Calculated properties

Calculations on the (010) surface of SnGeO4 [Cmmm] (13.1 Å film) with PBE+D3(BJ) yield an IP of 7.42 eV.

With GGA-PBE, we obtain for L10-ordered MnGa a magnetic moment per atom of 1.24 μB/atom.

Calculations on Ca6As3BrCl2 [P31m] with revPBE (remark: doubtful: it includes the strain energy of another functional's geometry) yield a mixing energy relative to Ca2AsCl and Ca2AsBr in the P3m1 structure of 1.727 meV per atom.

Calculations on tetragonal ZrO2 (100) (10.8 Å thick) with GGA-PBE (remark: doubtful: it includes the strain energy of another functional's geometry) yield a surface energy of 1.02 J m⁻². When ZrO2 (tetragonal, P42/nmc) is measured, the mean surface energy is 0.9 J/m² (nanostructure, surface enthalpy, nanocrystalline samples, area from XRD crystallite size, oxide melt solution calorimetry).

Calculations on Ga3AlSbPAs2 [Pm] with GGA-PBEsol yield a ΔE_f of -0.29 eV per atom.

Calculations on a Ga(As)^{0} center (next to 1 Al and 3 Ga) in Ga2AlAs3 [P3m1] (+3% biaxial strain in the (0001) plane (cubic {111}), 24-atom supercell) with GGA-PBEsol yield an average outward relaxation of the first-neighbor shell around the defect of 0.013 Å and a largest host-atom relaxation distance of 0.070 Å.

With r²SCAN, we obtain for ordered Ga0.5Al0.5N (11-20) [P3m1] (9.5 Å thick) (remark: doubtful: it includes the strain energy of another functional's geometry) a surface energy of 2.22 J m⁻².

With r²SCAN, we obtain for rock-salt AgCl (001) [Fm-3m] (11.2 Å thick) an electron affinity χ of 4.20 eV. In experiments on AgCl (Fm-3m), the electron affinity is 3 eV.

Calculations on ordered Ge0.5Si0.5O2 [F222] with GGA-PBEsol yield an average volume per atom of 9.6 A^3/atom.

Calculations on an O(N) center (next to 6 W) in W2MoN3 [P-6m2] (+2% (0001) epitaxial strain, dopant fraction 1/12) with GGA-PBEsol yield an electronic density of states near the Fermi level (within about 0.4 eV) of 0.534 states/eV per atom.

With PET-OMAD-S (machine-learned potential), we obtain for MgPb4SnS6 [P2/m] an average volume per atom of 24.0 A^3/atom.

Calculations on ordered Mg0.5Zn0.5Te (11-20) [R3m] (8.8 Å thick) with GGA-PBEsol yield a mean nearest-neighbour (NN) spacing of 2.633 Å, a height difference between the highest and lowest nuclei in the film of 7.362 Å and a minimum distance between any two atoms of 2.571 Å.

Calculations on L10 TiAl (110) (14.0 Å thick) with GGA-PBE yield an electronic density of states near the Fermi level (within about 0.2 eV) of 0.990 states/eV per atom.

Calculations on half-Heusler ScAuSn [F-43m] with SCAN yield an orientationally averaged effective hole mass (harmonic average) of 0.306 m_0.

With r²SCAN, we obtain for wurtzite AlAs (10-10) [P6_3mc] (10.4 Å thick) a surface energy of 0.76 J m⁻².

Calculations on Pt3CoSi4 [Cm] with MS2 yield an electronic density of states near the Fermi level (within about 0.4 eV) of 0.252 states/eV per atom.

With PET-OMat-S (machine-learned potential), we obtain for ordered Ga0.5Al0.5Sb [R3m] a ΔE_f of -0.14 eV per atom.

Calculations on rhombohedral LaGaO3 [R-3c] with GGA-PBE yield a length of lattice vector a of 5.600 Å, a c of 13.46 Å, a volumetric mass density of 6.992 g cm⁻³, a mean nearest-neighbour (NN) spacing of 2.087 Å and a mean separation ⟨d⟩ between gallium and its 6 closest neighbors of 2.006 Å. Experiment gives LaGaO3 (R-3c) a = 5.543, c = 13.433 Å (diffraction). Experiment gives LaGaO3 (perovskite, Pnma) a density of 7.208 g/cm³ (from unit-cell volume).

With HSE03, we obtain for a 2D sheet of SnGeS2Se2 [P2/m] (2 ML) a theoretical direct gap E_g,dir of 0.901 eV.

With PBE+D3(BJ), we obtain for a 2D sheet of HfSSe [P2_1/m] (3 ML) an IP of 5.75 eV.

With GGA-PBEsol, we obtain for SrCaC2O6 [R-3] a mean high-frequency relative permittivity of 2.739, an isotropically averaged refractive index n(λ → ∞) of 1.655 and a signed birefringence (n_ε − n_ω) of -0.185.

With r²SCAN+D4, we obtain for ordered In0.5Ga0.5As (11-20) [P3m1] (8.4 Å thick) a theoretical bandgap energy of 1.44 eV. As measured, In0.5Ga0.5As (alloy, F-43m) has a band gap of 0.72 eV (polycrystal, 300 K, direct, n = 5e16 to 2.5e18 cm-3, photoconductivity).

With GGA-PBE, we obtain for the (10-10) surface of delta′-NbN [P63/mmc] (10.3 Å film) a vacuum work function of 3.70 eV. Measurements on NbN (phase not stated) find a work function of 3.92 eV.

With PBE0@PBE, we obtain for a neutral O interstitial in K4ICl3 [Pm-3m] (32-atom cell) a theoretical largest spacing between adjacent energy levels near the Fermi level of 5.042 eV and a theoretical E_LUMO − E_HOMO of 5.042 eV.